formula, symmetry, system, expt., theory, remark, result
Nb2Cr2CN, P4mm, "-4.5% uniaxial strain along [100], other dimensions held", -, SCAN, -, "near-Fermi-level density of states (DOS, window half-width ≈ 0.2 eV) 0.343 states/eV per atom"
NbMoSe3S, P3m1, -, -, PBE+D3(BJ), -, N(E_F) 0.486 states/eV per atom
CdZn5Sb4, P-42m, -, -, DFT (LDA), doubtful: it includes the strain energy of another functional's geometry, formation energy from the elements 0.20 eV per atom
Ba2FeWO6, Fm-3m, -, -, DFT (LDA), -, net spin moment 0.40 μB per atom
ferroelectric LiNbO3, R3c, -, -, DFT (r2SCAN), -, ΔE relative to C2/c -57.80 meV/atom
Bi3SbSe6, R-3m, -, -, GFN1-xTB (tight binding), -, isotropic shear modulus μ (Hill approximation) 12.02 GPa; VRH Young's modulus 31.81 GPa; c11 67.12 GPa; c12 26.49 GPa; c13 18.13 GPa; c33 32.33 GPa
LiAgCl2, P4/mmm, -, -, hybrid DFT (HSE06), -, calculated min. direct gap 5.352 eV
CoAg, Pm-3m, -, -, DFT (LDA), -, "near-Fermi-level density of states (DOS, window half-width ≈ 0.2 eV) 1.290 states/eV per atom; average Fermi velocity 2.712 10⁵ m/s; spin polarisation in the vicinity of the Fermi level -77.08 %; largest atomic spin magnetic moment 1.680 μ_B"
Pd2SnGe, Pmn21, -1% uniaxial strain along [100], -, DFT (r2SCAN), -, "near-Fermi-level density of states (DOS, window half-width ≈ 0.2 eV) 0.233 states/eV per atom; E_strained − E_unstrained 0.388 meV/atom; tension-positive uniaxial stress -0.563 GPa"
LiCoF4, P21/c, spins ferromagnetic, -, DFT (r2SCAN), -, net spin moment 0.67 μB per atom
orthorhombic TiNiSi, Pnma, -, "a = 6.148, b = 3.67, c = 7.017 Å (diffraction, on the paper's own axes)", DFT-PBE, -, cell length a 6.161 Å; b-axis lattice constant 3.666 Å; c lattice constant 7.030 Å; crystallographic density D_x 5.633 g/cm³; average distance from each atom to its closest neighbor 2.402 Å; minimum first-shell coordination distance d_min of Ti 2.587 Å
HfSiC2, P63mc, -, -, DFT-PBEsol, -, atomic volume 13.0 Å3/atom
GeSb2SeTe3, Cm, "-3% biaxial strain in the (010) plane, other dimensions held", -, rev-vdW-DF2, -, average distance from each atom to its closest neighbor 2.872 Å; minimum first-shell coordination distance d_min of Te 2.810 Å; maximum first-shell Te–neighbour separation r_max 3.187 Å
AlSb, -, +1% uniaxial strain along [111], unstrained AlSb (F-43m): electron mass = 0.3 m_e (optical), PBE+D3, "doubtful: the k-points may have missed a band edge, or a crossing of bands", average electron effective mass 0.35 m₀
LaPd2Ge2, I4/mmm, at 6 GPa, -, DFT-PBE, without LO-TO splitting, highest phonon wavenumber at q = 0 (without LO–TO splitting) 244 cm-1
CsAuBr2Cl, Cm, -, -, DFT-PBEsol, -, cell length a 10.70 Å; b-axis lattice constant 10.74 Å; c lattice constant 7.699 Å; crystallographic density D_x 5.477 g/cm³; average distance from each atom to its closest neighbor 2.690 Å; lattice angle β of the conventional cell 133.9 deg
Lu2Te3, R-3c, -, -, DFT (r2SCAN), -, atomic volume 33.9 Å3/atom
Ga8Te2Se3S3, P3m1, -, -, PBE0, -, calculated band-gap energy 1.70 eV
MnFePtNi9, Amm2, -, -, DFT (LDA), -, "near-Fermi-level density of states (DOS, window half-width ≈ 0.4 eV) 1.277 states/eV per atom; spin polarisation in the vicinity of the Fermi level -21.03 %; largest atomic spin magnetic moment 2.843 μ_B"
pyrophanite (MnTiO3), R-3, "+2% uniaxial strain along [0001], other dimensions held", -, DFT-PBEsol, -, average distance from each atom to its closest neighbor 1.930 Å; minimum first-shell coordination distance d_min of Mn 2.083 Å; maximum first-shell Mn–neighbour separation r_max 2.235 Å
hcp Ru, P63/mmc, -, -, DFT-PBE, -, "near-Fermi-level density of states (DOS, window half-width ≈ 0.2 eV) 0.799 states/eV per atom"
TaVCo4, F-43m, -, -, DFT-PBEsol, -, atomic volume 11.6 Å3/atom
ZnS, P3m1, -, "ZnS (phase not stated): density = 4.09 g/cm³ (298 K, CVD)", DFT-PBEsol, -, cell length a 3.787 Å; c lattice constant 30.95 Å; crystallographic density D_x 4.209 g/cm³; average distance from each atom to its closest neighbor 2.319 Å; minimum first-shell coordination distance d_min of Zn 2.318 Å; maximum first-shell Zn–neighbour separation r_max 2.324 Å
BaSrZrSnO6, I-4, -, -, DFT-PBEsol, doubtful: it includes the strain energy of another functional's geometry, formation energy from the elements -2.85 eV per atom